DFT results

- Ca4Ag2InGa (R-3m), Zn substituting for Ga, 1 in 4: PBEsol density of states within about 0.4 eV of the Fermi energy 0.632 states/eV per atom
- Ru3Al2B2 (Cmmm): vdW-DF3-opt2 theoretical bandgap 0.00 eV
- SrCO3 (P21/m): SevenNet-l3i5 (machine-learned potential) average volume per atom 14.0 Å³/atom [expt.: SrCO3 (Pnma): volume = 12.95 Å³/atom (diffraction)]
- NaFeO6I (P312), (11-20) surface, 10.0 Å film: r2SCAN ionization potential 6.48 eV
- tetragonal Ta₂NbAl₉ (I4/mmm), Si on the Al site (site 4 of 4), substituted fraction x = 1/36: HSE06 ΔE_sub 0.51 eV
- rhombohedral YZrPSe (R3m), neutral Y vacancy, 28-atom supercell, elemental reference states: r2SCAN E_f 2.97 eV
- monoclinic Hf₃Ni₂Si₄ (C2/m): r2SCAN+rVV10 average volume per atom 14.8 Å³/atom
- tetragonal Au₄Cu(101) surface (I4/mmm), d_slab = 11.3 Å: r2SCAN+SOC theoretical bandgap 0.00 eV
- tetragonal RbKCaH₄ (I4mm), neutral Ca vacancy, 35-atom supercell, elemental reference states: SCAN (remark: doubtful: it includes the strain energy of another functional's geometry) E_f 7.25 eV
- hexagonal LuCo₃B₂ (P6/mmm), Zr on the Lu site, substituted fraction x = 1/6: r2SCAN+SOC density of states within about 0.4 eV of the Fermi energy 0.527 states/eV per atom
- half-Heusler ZrPdGe(110) surface (F4̄3m), d_slab = 10.8 Å: MACE-MPA-0+D3(BJ) (machine-learned potential) surface energy γ 1.99 J/m²
- monoclinic Fe₃Co₂Ni₅ (P2/m): EAM (force field) Debye temperature derived from elastic moduli 402.0 K
- HfTa2WSi2 (Fmm2): PET-OMAD-S (machine-learned potential) bulk modulus 190 GPa
- monoclinic In₂Ga₃N₃As₂(010) surface (Cm), d_slab = 3.6 Å: PET-OMAD-S (machine-learned potential) surface energy γ 0.47 J/m²
- paramontroseite VO₂: PBEsol+DMFT largest paramagnetic-state d-shell local moment at long times 0.703 μB, maximum instantaneous local moment of a d shell 1.585 μB
- B2 ScZn (Pm3̄m): r2SCAN density of states within about 0.2 eV of the Fermi energy 0.793 states/eV per atom, avg. Fermi velocity v_F 4.145 10⁵ m/s
- cubic Rb₂SiF₆(110) surface (Fm3̄m), d_slab = 11.9 Å: PBEsol+D3(BJ) (remark: doubtful: it includes the strain energy of another functional's geometry) surface energy γ 0.32 J/m²
- LaPd4Ge2 (P42/mnm), Al substituting for Ge, 1 in 8: HISS density of states within about 0.4 eV of the Fermi energy 0.403 states/eV per atom
- FeRh2Co (I-4m2), (100) surface, 3.6 Å film: BLYP density of states within about 0.2 eV of the Fermi energy 1.616 states/eV per atom, spin polarization near E_F -30.01 %, highest spin moment of any atom 3.177 μB
- cubic Y₄Sn₃ (I4̄3d), neutral Y vacancy, yttrium-rich, 28 atoms/cell: r2SCAN E_f 3.21 eV
- orthorhombic Hf₂Zn₃In (Fmmm): PBEsol density of states within about 0.4 eV of the Fermi energy 0.485 states/eV per atom
- monoclinic CdZn₇S₇Se (Pm), neutral H at an interstitial site, 32-atom supercell, elemental reference states: r2SCAN E_f 2.48 eV
- Ta4NbWP6 (Imm2), neutral P vacancy (next to 1 Nb and 5 Ta), 36-atom cell, from the pure elements: r2SCAN E_f 4.60 eV
- zircon LuVO₄, Ni on the vanadium site, substituted fraction x = 1/6: r2SCAN+rVV10 total spin magnetic moment of the cell 3 μB, highest spin moment of any atom 1.467 μB
- cubic CrIr₃(311) surface (Pm3̄m), d_slab = 5.7 Å: r2SCAN surface energy γ 3.20 J/m²
- orthorhombic PbO(010) surface (P2₁2₁2₁), d_slab = 8.2 Å: PBEsol E_vac − E_CBM 2.44 eV
- cubic LaIr₂ (Fd3̄m): rMS-RPBEl density of states within about 0.4 eV of the Fermi energy 0.747 states/eV per atom
- Zr2Sc16As6P9S3 (P1), far pair: PBEsol density of states within about 0.4 eV of the Fermi energy 0.275 states/eV per atom
- V2Ni10AsP (I4/mmm): MACE-MPA-0 (machine-learned potential) bulk modulus 192 GPa
- monoclinic SrLa₅Au₆ (C2/m): r2SCAN density of states within about 0.4 eV of the Fermi energy 0.758 states/eV per atom
- monoclinic Ca₆Pd₅ (C2/m), Pt on the Pd site (site 1 of 3), substituted fraction x = 1/15: SOGGA density of states within about 0.4 eV of the Fermi energy 0.386 states/eV per atom
- monoclinic CaMg₅Se₆ (C2/m), neutral Se vacancy (site 1 of 2), 36-atom supercell: HSE06 theoretical maximum bandgap in the neighbourhood of the Fermi energy 1.489 eV, theoretical energy separation between the highest filled and lowest empty states 1.489 eV